Calculated properties

Q: What does r²SCAN+D3(BJ) give for CaAgTeBr (R-3m)?
A: The volume per atom is 29.1 Å³/atom.

Q: What does DFT-PBEsol give for CoNiCu<sub>4</sub>Al<sub>4</sub> (Cm) (at 4.5 GPa)?
A: The DOS near E<sub>F</sub> (about ±0.2 eV) is 0.527 states/eV per atom.

Task: estimate the DFT-r2SCAN result for Sc<sub>3</sub>HfCo<sub>4</sub> (Pmmm) (+1.5% biaxial strain in the (001) plane, other dimensions held).
Answer: DOS near E<sub>F</sub> (about ±0.2 eV) 0.351 states/eV per atom, near-E<sub>F</sub> spin polarization 40.13 % and highest spin moment of any atom 1.099 Bohr magnetons

Q: What does PET-MAD-S 1.6+D3(BJ) (machine-learned potential) give for C<sub>6</sub>H<sub>8</sub>F<sub>4</sub>Hg<sub>2</sub>N<sub>2</sub> (P-1)?
A: The volume per atom is 9.9 Å³/atom.

Task: estimate the PET-MAD-S 1.6+D3(BJ) (machine-learned potential) result for LaClAt2 (R3m).
Answer: volume per atom 39.4 Å³/atom

Q: What does DFT-HSE06 give for Be<sub>2</sub>Zn<sub>2</sub>STe<sub>3</sub> (R3m) (+1.12% shear strain between [11-20] and [0001])?
A: The calculated smallest direct gap is 1.681 eV, the energy difference ΔE with respect to the unstrained lattice is 0.273 meV/atom and the shear stress τ is 0.335 GPa.

Q: What does DFT-r2SCAN give for Ba5Cd (C2/m)?
A: The DOS near E<sub>F</sub> (about ±0.2 eV) is 1.240 states/eV per atom, the polycrystalline shear modulus in the Voigt-Reuss-Hill approximation is 6.64 GPa, the isotropic Young's modulus in the Voigt–Reuss–Hill (VRH) scheme is 16.27 GPa, the ν (Hill average) is 0.225, the polycrystalline longitudinal sound velocity is 2.178 km s⁻¹ and the S-wave velocity of the polycrystalline material is 1.298 km s⁻¹.

Task: estimate the DFT-PBEsol result for InGaB<sub>4</sub>As<sub>6</sub> (Cm) (-3% uniaxial strain along [001]).
Answer: volume per atom 16.6 Å³/atom

Q: What does DFT-PBEsol give for a two-dimensional crystal of SnS<sub>2</sub> (stannic sulfide) (+3% biaxial strain in its plane)?
A: The calculated smallest direct gap is 1.766 eV.

Task: estimate the DFT (LDA) result for Hf<sub>2</sub>C (P-3m1) (remark: doubtful: it includes the strain energy of another functional's geometry).
Answer: enthalpy of formation -0.69 eV/atom

Q: What does DFT (LDA) give for CsCl-type strontium monotelluride (at 2 GPa) (remark: doubtful: the gap is so narrow that the bands may be inverted)?
A: The directionally averaged hole effective mass (harmonic mean) is 0.245 m₀.

Task: estimate the DFT-r2SCAN result for K<sub>2</sub>TaBiSe<sub>6</sub> (R3) (remark: doubtful: the cells may differ in a second way, such as a distortion that only some of them made, so their differences needn't come from the stated change).
Answer: volume per atom 29.8 Å³/atom

Task: estimate the SevenNet-0 (machine-learned potential) result for fcc elemental rhodium (-1% biaxial strain in the (110) plane).
Answer: volume per atom 14.1 Å³/atom
Experimentally, unstrained Rh (Fm-3m) has a volume of 13.75 Å³/atom (diffraction).

Task: estimate the DFT-HSE06 result for Al<sub>2</sub>B<sub>4</sub>As<sub>3</sub>PSb<sub>2</sub> (Cm) (-1.5% uniaxial strain along [010]).
Answer: volume per atom 17.6 Å³/atom

Q: What does r²SCAN+D3(BJ) give for NbSnS<sub>2</sub>Se<sub>2</sub> (C2/m)?
A: The enthalpy of formation is -0.75 eV/atom.

Q: What does mBEEF give for CoPt<sub>2</sub>Al<sub>2</sub> (Imm2) (on the lattice of CoAg2Al2)?
A: The net magnetization is 0.32 μ_B/atom.

Q: What does DFT-r2SCAN give for Y<sub>3</sub>P<sub>2</sub>Bi (P-3m1) (at 4 GPa)?
A: The relative volume change is -4.579 %.

Task: estimate the DFT-r2SCAN result for Mg3ZnSn2Si2O12 (P1).
Answer: directionally averaged hole effective mass (harmonic mean) 2.506 m₀

Q: What does DFT-PBEsol give for ordered W<sub>1.5</sub>Mo<sub>0.5</sub>Si (Fmm2)?
A: The DOS near E<sub>F</sub> (about ±0.2 eV) is 0.627 states/eV per atom.

Task: estimate the PET-OMat-S (machine-learned potential) result for FeZnTi<sub>2</sub>O<sub>6</sub> (R3).
Answer: polycrystalline shear modulus in the Voigt-Reuss-Hill approximation 40.69 GPa, isotropic Young's modulus in the Voigt–Reuss–Hill (VRH) scheme 112.8 GPa, C11 287.4 GPa, C12 152.0 GPa, C13 103.5 GPa and C33 217.1 GPa

Task: estimate the optPBE-vdW result for TlAgMnSnBr<sub>6</sub> (R3).
Answer: enthalpy of formation -0.93 eV/atom

Task: estimate the MS0 result for zircon-type lanthanum orthovanadate (+2.25% biaxial strain in the (001) plane).
Answer: calculated smallest direct gap 3.637 eV

Task: estimate the MACE-MPA-0 (machine-learned potential) result for NbPt<sub>8</sub> (I4/mmm) (remark: without LO-TO splitting).
Answer: highest-frequency Γ mode without LO–TO splitting 184 cm⁻¹

Task: estimate the r²SCAN+rVV10 result for MnTaSe<sub>3</sub> (P2<sub>1</sub>/m) (at 2 GPa).
Answer: net magnetization 0.00 μ_B/atom